Simulation summary

W2Mo4RuIr (Pmmm) by GGA-PBEsol → density of states within about 0.4 eV of the Fermi energy 1.040 states/eV per atom, modulus of rigidity (Hill average) 124.5 GPa, Young's modulus (Voigt–Reuss–Hill average) 329.4 GPa, Poisson's ratio (Voigt–Reuss–Hill average) 0.323, polycrystalline P-wave velocity 5.761 km/s, v_t (polycrystal) 2.946 km/s
rhombohedral Sc8C4N (R-3m, #166) by HSE06 (remark: doubtful: the average over energy may be far from the value at the Fermi level itself, and can even change the other way) → density of states within about 0.4 eV of the Fermi energy 0.388 states/eV per atom
Ir3Rh2 (I4/mmm), neutral Rh vacancy, 25-atom cell by MS-B86bl → density of states within about 0.4 eV of the Fermi energy 1.076 states/eV per atom
rhombohedral Al4CoIr2La (R-3m, #166), rhodium dopant on an iridium site (Rh_{Ir}), 1/8 substitution by GGA-PBEsol → density of states within about 0.4 eV of the Fermi energy 0.435 states/eV per atom
orthorhombic Al5Ru6Ti (Cmmm, #65) by r2SCAN+SOC → density of states within about 0.4 eV of the Fermi energy 0.695 states/eV per atom
TiCu3S4 (P-43m), neutral Cu interstitial, 32-atom cell by HSE06 → density of states within about 0.4 eV of the Fermi energy 0.567 states/eV per atom
Ti2IrAl3 (P63/mmc), Co substituting for Ir, 1 in 6 by HSE06 → density of states within about 0.4 eV of the Fermi energy 0.381 states/eV per atom, spin polarization near E_F 18.65 %, cell spin magnetic moment 15.79 μB, maximum local spin moment 1.608 μB
cubic BiSnAg (F-43m, #216), calcium dopant on a silver site (Ca_{Ag}), 1/8 substitution by TM → density of states within about 0.4 eV of the Fermi energy 0.396 states/eV per atom
In3S4 (Fd-3m), Ni substituting for In (4-fold site), 16.7% Ni by GGA-PBEsol → density of states within about 0.4 eV of the Fermi energy 0.271 states/eV per atom, spin polarization near E_F -61.95 %, cell spin magnetic moment 1.016 μB, maximum local spin moment 0.740 μB
cubic AlCo2Mo (Fm-3m, #225), neutral cobalt-on-molybdenum antisite defect (Co_{Mo}), 32-atom host supercell by HSE06 → density of states within about 0.4 eV of the Fermi energy 0.272 states/eV per atom, spin polarization near E_F 70.89 %, cell spin magnetic moment 22.98 μB, maximum local spin moment 2.038 μB
monoclinic Ni2CoTiSi2 (P2_1/m, #11), neutral titanium-on-silicon antisite defect (Ti_{Si}) (7-fold site), 24-atom host supercell by HISS → density of states within about 0.4 eV of the Fermi energy 0.371 states/eV per atom
LiNi2Si (Fm-3m) by r2SCAN+SOC → density of states within about 0.4 eV of the Fermi energy 0.538 states/eV per atom
Mn3Sn (P63/mmc) by TM → density of states within about 0.4 eV of the Fermi energy 0.881 states/eV per atom, spin polarization near E_F 11.19 %, maximum local spin moment 1.700 μB [expt.: ordered moment = 3 μB (for Mn, by neutron diffraction)]
hexagonal ZnNi6Mn (P-6m2, #187), neutral interstitial oxygen (O_{i}), 24-atom host supercell by vdW-DF-C09 → density of states within about 0.4 eV of the Fermi energy 1.133 states/eV per atom, spin polarization near E_F -4.91 %, cell spin magnetic moment 15.07 μB, maximum local spin moment 2.878 μB
CaRhIn4 (Pmma), Pb substituting for In (next to 2 Ca, 8 In and 2 Rh), 1 in 16 by GGA-PBEsol → density of states within about 0.4 eV of the Fermi energy 0.271 states/eV per atom
tetragonal PdPtFe2Si2 (P4mm, #99), osmium dopant on an iron site (Os_{Fe}), 1/8 substitution by HSEsol (remark: doubtful: the cells may differ in a second way, such as a distortion that only some of them made, so their differences needn't come from the stated change) → density of states within about 0.4 eV of the Fermi energy 0.223 states/eV per atom, spin polarization near E_F -23.17 %, cell spin magnetic moment 18.09 μB, maximum local spin moment 2.940 μB
HfTaS2Se2 (P3m1), neutral S-on-Se antisite (next to 3 Hf), 24-atom cell by r2SCAN+rVV10+SOC → density of states within about 0.4 eV of the Fermi energy 0.339 states/eV per atom
tetragonal AgAu2Mg2 (P4/mbm, #127) by r²SCAN → density of states within about 0.4 eV of the Fermi energy 0.294 states/eV per atom
Zr3Pt4 (R-3), Pd substituting for Pt (site 1 of 3), 1 in 16 by SCAN → density of states within about 0.4 eV of the Fermi energy 0.564 states/eV per atom
tetragonal GaFeLa2C (P4/mmm, #123) by vdW-DF-C09 → density of states within about 0.4 eV of the Fermi energy 0.819 states/eV per atom, spin polarization near E_F -11.98 %, maximum local spin moment 1.056 μB
In5GaTe4Se2 (P3m1), neutral Se vacancy (next to 6 In), 36-atom cell by r2SCAN+SOC → density of states within about 0.4 eV of the Fermi energy 0.316 states/eV per atom
tetragonal V2Ta2GeSi (P4mm, #99), zirconium dopant on a tantalum site (Zr_{Ta}) (next to 4 Ge and 1 Si), 1/8 substitution by HISS → density of states within about 0.4 eV of the Fermi energy 0.306 states/eV per atom
orthorhombic Ni2PdB (Cmcm, #63) by LDA+U → density of states within about 0.4 eV of the Fermi energy 0.458 states/eV per atom
tetragonal Al4Zn3La2Mg (P-4m2, #115), neutral magnesium-on-aluminum antisite defect (Mg_{Al}) (site 2 of 3), 30-atom host supercell by optPBE-vdW → density of states within about 0.4 eV of the Fermi energy 0.367 states/eV per atom
V7Al (R-3m), Ga substituting for Al, 1 in 4 by GGA-PBEsol → density of states within about 0.4 eV of the Fermi energy 1.298 states/eV per atom
LaScRhSi2 (I-4m2), Al substituting for Si, 1 in 10 by optPBE-vdW → density of states within about 0.4 eV of the Fermi energy 0.457 states/eV per atom
tetragonal Sn2IrRhBa (P4/nmm, #129), silver dopant on a rhodium site (Ag_{Rh}), dopant: Ag, 25% by WC → density of states within about 0.4 eV of the Fermi energy 0.686 states/eV per atom
tetragonal PdFe3Ti4 (P4/mmm, #123), neutral iron vacancy defect (v_{Fe}) (site 1 of 3), 32-atom host supercell by r2SCAN+rVV10 (remark: doubtful) → density of states within about 0.4 eV of the Fermi energy 0.721 states/eV per atom, spin polarization near E_F -8.06 %, cell spin magnetic moment 3.422 μB, maximum local spin moment 2.014 μB
tetragonal MoTa7 (P4/mmm, #123) by r2SCAN+SOC → density of states within about 0.4 eV of the Fermi energy 1.178 states/eV per atom
trigonal MnZr6Si2 (P31m, #157) by SCAN+rVV10 → density of states within about 0.4 eV of the Fermi energy 1.026 states/eV per atom
MnAuCuAl (F-43m), neutral Al vacancy, 32-atom cell by GGA-PBEsol → density of states within about 0.4 eV of the Fermi energy 0.409 states/eV per atom, spin polarization near E_F -22.58 %, cell spin magnetic moment 29.58 μB, maximum local spin moment 3.708 μB
W2Co3CuNi2 (C2) by r²SCAN → density of states within about 0.4 eV of the Fermi energy 0.633 states/eV per atom, ΔE_mix vs. R32 W2Co3Ni3 and R32 W2Co3Cu3 -10.43 meV atom⁻¹